Computed values

At the HSE level, Bi2O2S (Pnnm) (+1% uniaxial strain along [001], other dimensions held) (remark: without LO-TO splitting) shows a highest optical phonon frequency at Γ of 562 cm-1.
According to r²SCAN, GaAl3As3Sb (Cm) (remark: without LO-TO splitting) has a highest optical phonon frequency at Γ of 361 cm-1.
According to HSE, Sr$_2$CaAu$_3$Si$_6$ (C2/m, #12) (remark: without LO-TO splitting) has a highest optical phonon frequency at Γ of 326 cm-1.
According to HSE, CsK4CuO2S (P4/mmm) (remark: without LO-TO splitting) has a highest optical phonon frequency at Γ of 632 cm-1.
At the r²SCAN+D3(BJ) level, CSe$_2$ (C2/c, #15) (remark: without LO-TO splitting) shows a highest optical phonon frequency at Γ of 1292 cm-1.
At the GGA-PBEsol level, Li$_4$AgI$_5$ (R3m, #160) (remark: without LO-TO splitting) shows a highest optical phonon frequency at Γ of 321 cm-1.
At the SevenNet-0 (machine-learned potential) level, CoFeO3 (R3c) (remark: without LO-TO splitting) shows a highest optical phonon frequency at Γ of 510 cm-1.
At the r²SCAN level, Li$_2$PbBr$_4$ (C2/m, #12) (remark: without LO-TO splitting) shows a highest optical phonon frequency at Γ of 345 cm-1.
As measured, BeZn2Se3 (alloy, F-43m) at ambient pressure has a highest zone-centre phonon of 466 cm⁻¹ (Raman backscattering). At the HSE level, BeZn$_2$Se$_3$ (P3m1, #156) (external pressure of 1 GPa) (remark: without LO-TO splitting) shows a highest optical phonon frequency at Γ of 535 cm-1.
At the PET-OMat-S (machine-learned potential) level, K$_2$Li$_2$SnSe$_4$ (C2/m, #12) (remark: without LO-TO splitting) shows a highest optical phonon frequency at Γ of 407 cm-1.
According to PET-OMat-S (machine-learned potential), Ca8SnGeP2 (I4/mmm) (at 2 GPa) (remark: without LO-TO splitting) has a highest optical phonon frequency at Γ of 231 cm-1.
According to GGA-PBEsol, Pt$_3$Pd$_2$ (P$\bar{3}$m1, #164) (remark: without LO-TO splitting) has a highest optical phonon frequency at Γ of 212 cm-1.
According to GGA-PBEsol, Li$_3$VSe$_2$Te$_2$ (Cmm2, #35) (at the lattice parameters of Li$_3$NbSe$_2$Te$_2$) (remark: without LO-TO splitting) has a highest optical phonon frequency at Γ of 413 cm-1.
According to GGA-PBEsol, ordered Ag$_2$SnSe$_{1.5}$S$_{0.5}$Te (P1, #1) (remark: without LO-TO splitting) has a highest optical phonon frequency at Γ of 325 cm-1.
According to r²SCAN, TiNi$_2$ (Cmcm, #63) (uniaxial strain ε = -1% along [010]) (remark: without LO-TO splitting) has a highest optical phonon frequency at Γ of 292 cm-1.
According to GGA-PBEsol, RhCuTe$_4$ (P2/m, #10) (external pressure of 4 GPa) (remark: without LO-TO splitting) has a highest optical phonon frequency at Γ of 220 cm-1.